Within GGA-PBEsol, Co<sub>2</sub>CuAl<sub>3</sub> (space group C2/m, no. 12) is found to have a density ρ of 6.171 g/cm³, a mean nearest-neighbour (NN) spacing of 2.455 Å, a lattice parameter a of 8.134 Å, a lattice parameter b of 5.689 Å, a c of 6.461 Å and a β (conventional cell) of 109.2 °.
Na2BaS2 (space group I4/mmm) was studied in HSE, where its density ρ equals 3.332 g/cm³, its mean nearest-neighbour (NN) spacing equals 2.880 Å, its lattice parameter a equals 4.169 Å, its c equals 14.19 Å and its mean bond length between the Na site and its 4 nearest neighbours equals 2.741 Å.
In experiments on SrBr2 (P4/n), the density is 4216 kg/m³ (297 K). SrBr<sub>2</sub> (space group P4<sub>2</sub>/mnm, no. 136) was studied in HSE, where its density ρ equals 3.451 g/cm³, its mean nearest-neighbour (NN) spacing equals 3.063 Å, its lattice parameter a equals 7.126 Å, its c equals 4.689 Å and its mean bond length between the Sr site and its 6 nearest neighbours equals 3.065 Å.
Within r²SCAN+D3(BJ), ZrTi<sub>2</sub>SSe<sub>5</sub> (space group P3m1, no. 156) is found to have a density ρ of 5.017 g/cm³, a mean nearest-neighbour (NN) spacing of 2.568 Å, a lattice parameter a of 3.605 Å, a c of 18.05 Å and a mean bond length between the Ti site and its 6 nearest neighbours of 2.538 Å.
Within r²SCAN, Zr<sub>3</sub>TiV<sub>4</sub>Ge<sub>4</sub> (space group I4mm, no. 107) is found to have a density ρ of 6.876 g/cm³, a mean nearest-neighbour (NN) spacing of 2.628 Å, a lattice parameter a of 5.207 Å, a c of 14.53 Å and a mean bond length between the Ti site and its 5 nearest neighbours of 2.741 Å.
Within r²SCAN, Ta3Ga4 (space group Immm) is found to have a density ρ of 12.12 g/cm³, a mean nearest-neighbour (NN) spacing of 2.606 Å, a lattice parameter a of 2.827 Å, a lattice parameter b of 4.514 Å, a c of 17.64 Å and an average distance between Ga and its 2 nearest neighbours of 2.566 Å.
As measured, CsGdS2 (P63/mmc) has a = 4.115, c = 16.014 Å (293 K, diffraction). CsGdS<sub>2</sub> (space group P6<sub>3</sub>/mmc, no. 194) was studied in GGA-PBEsol, where its density ρ equals 5.162 g/cm³, its mean nearest-neighbour (NN) spacing equals 2.936 Å, its lattice parameter a equals 4.079 Å, its c equals 15.82 Å and its mean bond length between the Gd site and its 6 nearest neighbours equals 2.772 Å.
Within r²SCAN, Ba2SrSnO (space group P4/mmm) is found to have a density ρ of 5.321 g/cm³, a mean nearest-neighbour (NN) spacing of 2.894 Å, a lattice parameter a of 5.431 Å, a c of 5.259 Å, an average distance between Ba and its 2 nearest neighbours of 2.715 Å and an average distance between Sr and its 2 nearest neighbours of 2.629 Å.
Within r²SCAN, LiScSnPbO6 (space group R3) is found to have a density ρ of 6.519 g/cm³, a mean nearest-neighbour (NN) spacing of 2.058 Å, a lattice parameter a of 5.376 Å, a c of 14.46 Å, an average distance between Pb and its 6 nearest neighbours of 2.190 Å and an average distance between Sn and its 6 nearest neighbours of 2.082 Å.
Within r²SCAN, Y4Sb3As (space group Pm-3m) is found to have a density ρ of 5.762 g/cm³, a mean nearest-neighbour (NN) spacing of 3.061 Å, a lattice parameter a of 6.121 Å, an average distance between Sb and its 6 nearest neighbours of 3.061 Å and an average distance between As and its 6 nearest neighbours of 3.061 Å.
Within r²SCAN, Sr<sub>2</sub>SnSe<sub>3</sub> (space group P-3m1, no. 164) is found to have a density ρ of 4.894 g/cm³, a mean nearest-neighbour (NN) spacing of 3.100 Å, a lattice parameter a of 4.394 Å, a c of 10.77 Å and a mean bond length between the Sn site and its 6 nearest neighbours of 3.076 Å.
CoPdSi (space group F-43m, no. 216) was studied in r²SCAN, where its density ρ equals 7.915 g/cm³, its mean nearest-neighbour (NN) spacing equals 2.362 Å, its lattice parameter a equals 5.455 Å and its mean bond length between the Co site and its 4 nearest neighbours equals 2.362 Å.
Within r²SCAN, Ti<sub>2</sub>Al<sub>5</sub> (space group C2/m, no. 12) is found to have a density ρ of 3.445 g/cm³, a mean nearest-neighbour (NN) spacing of 2.723 Å, a lattice parameter a of 9.489 Å, a lattice parameter b of 3.833 Å, a c of 6.173 Å and a β (conventional cell) of 98.06 °.
Within GGA-PBEsol, TiCrSe<sub>2</sub> (space group P-31m, no. 162) (remark: doubtful) is found to have a density ρ of 6.383 g/cm³, a mean nearest-neighbour (NN) spacing of 2.560 Å, a lattice parameter a of 6.021 Å, a c of 6.409 Å, an average distance between Ti and its 6 nearest neighbours of 2.572 Å and an average distance between Cr and its 6 nearest neighbours of 2.564 Å.
ScHfN (space group P-6m2) was studied in r²SCAN, where its density ρ equals 8.511 g/cm³, its mean nearest-neighbour (NN) spacing equals 2.365 Å, its lattice parameter a equals 3.164 Å, its c equals 10.69 Å and its mean first-shell distance at the Hf site equals 2.923 Å.
Sr<sub>2</sub>AgHg (space group Amm2, no. 38) was studied in r²SCAN, where its density ρ equals 6.173 g/cm³, its mean nearest-neighbour (NN) spacing equals 3.196 Å, its lattice parameter a equals 4.917 Å, its lattice parameter b equals 4.385 Å, its c equals 12.07 Å and its mean bond length between the Hg site and its 2 nearest neighbours equals 3.016 Å.
Experimentally, AgNO3 (Pbca) has a density of 4.35 g/cm³ (298 K). AgNO<sub>3</sub> (space group P2<sub>1</sub>2<sub>1</sub>2, no. 18) was studied in GGA-PBEsol, where its density ρ equals 4.417 g/cm³, its mean nearest-neighbour (NN) spacing equals 1.486 Å, its lattice parameter a equals 3.902 Å, its lattice parameter b equals 6.393 Å, its c equals 5.120 Å and its d<sub>min</sub>(Ag–any atom) equals 2.354 Å.
Within GGA-PBEsol, BiSbIn2S6 (space group Pm) is found to have a density ρ of 5.071 g/cm³, a mean nearest-neighbour (NN) spacing of 2.618 Å, a lattice parameter a of 6.576 Å, a lattice parameter b of 3.847 Å, a c of 9.746 Å and an average distance between Bi and its 6 nearest neighbours of 2.814 Å.
Within r²SCAN, Zr<sub>6</sub>NiIn<sub>2</sub> (space group P-62m, no. 189) is found to have a density ρ of 7.134 g/cm³, a mean nearest-neighbour (NN) spacing of 2.844 Å, a lattice parameter a of 8.084 Å, a c of 3.437 Å and a mean bond length between the Ni site and its 6 nearest neighbours of 2.621 Å.
Within r²SCAN, Ge2C (space group I-4m2) is found to have a density ρ of 5.782 g/cm³, a mean nearest-neighbour (NN) spacing of 2.097 Å, a lattice parameter a of 3.479 Å, a c of 14.93 Å and a mean first-shell distance at the Ge site of 2.146 Å.
RbBaSrTlI<sub>6</sub> (space group R3, no. 146) was studied in HSE, where its density ρ equals 4.055 g/cm³, its mean nearest-neighbour (NN) spacing equals 3.373 Å, its lattice parameter a equals 8.897 Å, its c equals 22.87 Å, its average distance between Ba and its 6 nearest neighbours equals 3.447 Å and its average distance between Sr and its 6 nearest neighbours equals 3.303 Å.
Within r²SCAN, Cu<sub>2</sub>In (space group I4/mmm, no. 139) is found to have a density ρ of 9.086 g/cm³, a mean nearest-neighbour (NN) spacing of 2.604 Å, a lattice parameter a of 3.189 Å, a c of 8.694 Å and a d<sub>min</sub>(Cu–any atom) of 2.532 Å.
ordered Hf<sub>0.5</sub>Zr<sub>0.5</sub>Ni (space group Amm2, no. 38) was studied in r²SCAN, where its density ρ equals 9.885 g/cm³, its mean nearest-neighbour (NN) spacing equals 2.631 Å, its lattice parameter a equals 4.040 Å, its lattice parameter b equals 3.243 Å, its c equals 9.926 Å and its mean bond length between the Hf site and its 7 nearest neighbours equals 2.687 Å.
W<sub>2</sub>O<sub>2</sub>I<sub>7</sub>Br (space group P1, no. 1) was studied in r²SCAN+rVV10, where its density ρ equals 6.226 g/cm³, its mean nearest-neighbour (NN) spacing equals 2.408 Å, its lattice parameter a equals 7.178 Å, its lattice parameter b equals 7.223 Å, its c equals 7.571 Å and its average Br nearest-neighbor distance equals 2.478 Å.
Experimentally, unstrained BeO (alpha, hexagonal, P63mc) has a density of 3 g/cm³. Within r²SCAN, zinc-blende BeO ((110) plane strained biaxially by +1%) is found to have a density ρ of 2.976 g/cm³, a mean nearest-neighbour (NN) spacing of 1.649 Å, a distance from oxygen to the closest atom in its first coordination shell of 1.649 Å, a distance from O to its farthest first-shell neighbor of 1.661 Å and a lattice strain perpendicular to the (110) planes of -0.366 %.
Within GGA-PBEsol, PdInSb (space group Fmmm) is found to have a density ρ of 9.215 g/cm³, a mean nearest-neighbour (NN) spacing of 2.846 Å, a lattice parameter a of 5.715 Å, a lattice parameter b of 9.201 Å, a c of 9.403 Å and a mean bond length between the Pd site and its 10 nearest neighbours of 2.853 Å.
Mo2WTiSi4 (space group Pmm2) was studied in r²SCAN, where its density ρ equals 7.527 g/cm³, its mean nearest-neighbour (NN) spacing equals 2.534 Å, its lattice parameter a equals 3.113 Å, its lattice parameter b equals 7.403 Å, its c equals 5.130 Å and its mean bond length between the Mo site and its 12 nearest neighbours equals 2.793 Å.
Within r²SCAN, RhCu<sub>2</sub>Al<sub>2</sub> (space group Cm, no. 8) is found to have a density ρ of 7.262 g/cm³, a mean nearest-neighbour (NN) spacing of 2.518 Å, a lattice parameter a of 8.487 Å, a lattice parameter b of 3.542 Å, a c of 5.987 Å and a β (conventional cell) of 133.8 °.
Within HSE, RaBaSrSe<sub>3</sub> (space group C2/m, no. 12) is found to have a density ρ of 5.337 g/cm³, a mean nearest-neighbour (NN) spacing of 3.243 Å, a lattice parameter a of 24.21 Å, a lattice parameter b of 4.651 Å, a c of 8.065 Å and a β (conventional cell) of 109.5 °.
Within r²SCAN, TiCu<sub>2</sub>Al (space group Fm-3m, no. 225) ((110) plane strained biaxially by +1%) is found to have a density ρ of 6.189 g/cm³, a mean nearest-neighbour (NN) spacing of 2.585 Å, a distance from copper to the closest atom in its first coordination shell of 2.582 Å, a distance from Cu to its farthest first-shell neighbor of 2.620 Å and a lattice strain perpendicular to the (110) planes of -0.668 %.
Within r²SCAN, AuCu<sub>2</sub>AsTe<sub>4</sub> (space group I-42m, no. 121) is found to have a density ρ of 6.805 g/cm³, a mean nearest-neighbour (NN) spacing of 2.586 Å, a lattice parameter a of 6.106 Å, a c of 11.90 Å and a mean bond length between the Au site and its 4 nearest neighbours of 2.713 Å.
Zn4HgTe5 (space group R3m) was studied in r²SCAN, where its density ρ equals 6.113 g/cm³, its mean nearest-neighbour (NN) spacing equals 2.662 Å, its lattice parameter a equals 4.383 Å, its c equals 53.89 Å and its mean bond length between the Zn site and its 4 nearest neighbours equals 2.664 Å.